Computed values

1. BaAl2HfO6 (P4/mmm): PBE lattice constant a 3.780 Å, lattice constant c 7.538 Å, density 7.181 g/cm³, mean distance to the nearest neighbour 2.016 Å
2. Cd2SnMgO4 (Pmm2): PBE lattice constant a 3.578 Å, lattice constant b 7.468 Å, lattice constant c 4.911 Å, density 5.464 g/cm³, mean distance to the nearest neighbour 2.091 Å, shortest distance from Sn to its first shell of neighbours 2.187 Å
3. sinoite (disilicon dinitride oxide), uniaxial strain ε = +2% along [001]: PBEsol lattice constant a 8.905 Å, lattice constant b 5.512 Å, lattice constant c 4.965 Å, density 2.731 g/cm³, mean distance to the nearest neighbour 1.673 Å, shortest distance from O to its first shell of neighbours 1.632 Å [experiment: Si2N2O (Cmc21): a = 8.843, b = 5.473, c = 4.835 Å (diffraction, on the paper's own axes); unstrained Si2N2O (Cmc21): density 2.8 g/cm³ (theoretical (fully dense) density)]
4. PbSrTi2O6 (P4mm): PBE lattice constant a 3.922 Å, lattice constant c 8.185 Å, density 6.416 g/cm³, mean distance to the nearest neighbour 2.043 Å, shortest distance from Ti to its first shell of neighbours 1.803 Å, longest distance from Ti to its first shell of neighbours 1.978 Å
5. Sc2InN3 (Immm), +2.4% biaxial strain in the (001) plane: PBEsol lattice constant a 3.297 Å, lattice constant b 4.648 Å, lattice constant c 9.460 Å, density 5.652 g/cm³, mean distance to the nearest neighbour 2.248 Å, shortest distance from N to its first shell of neighbours 2.219 Å
6. WC-type niobium nitride, -0.75% equibiaxial strain in (11-20): PBE lattice constant a 2.946 Å, lattice constant c 2.859 Å, density 8.211 g/cm³, mean distance to the nearest neighbour 2.220 Å, shortest distance from N to its first shell of neighbours 2.220 Å, longest distance from N to its first shell of neighbours 2.229 Å [experiment: unstrained NbN (WC type, P-6m2): a = 2.95, c = 2.772 Å (N-deficient, NbN0.80-NbN0.90); unstrained NbN (hexagonal): density 8.4 g/cm³]
7. HfTiSi4 (Amm2): PBE lattice constant a 3.616 Å, lattice constant b 3.612 Å, lattice constant c 14.13 Å, density 6.093 g/cm³, mean distance to the nearest neighbour 2.537 Å, shortest distance from Hf to its first shell of neighbours 2.681 Å
8. skutterudite NaCo4Sb12: PBE lattice constant a 9.174 Å